r²SCAN+rVV10 predicts that HfZr2VO8 (Amm2, #38) has a total magnetic moment per atom of 0.08 Bohr magnetons per atom. DFT (LDA) gives ordered CdTe0.5S0.5 (P4/mmm, #123) an avg. Fermi velocity v_F of 5.022 10⁵ m/s. DFT-PBEsol predicts that CoCu (Pm-3m, #221) has a calculated band-gap energy of 0.00 eV. DFT-PBE gives V2O5 (vanadium(V) oxide) (I4/mmm, #139) (at 5 GPa) a cell volume per atom of 15.0 Å³/atom. As measured, V2O5 (Pmmn) at ambient pressure has a volume of 12.65 Å³/atom (diffraction).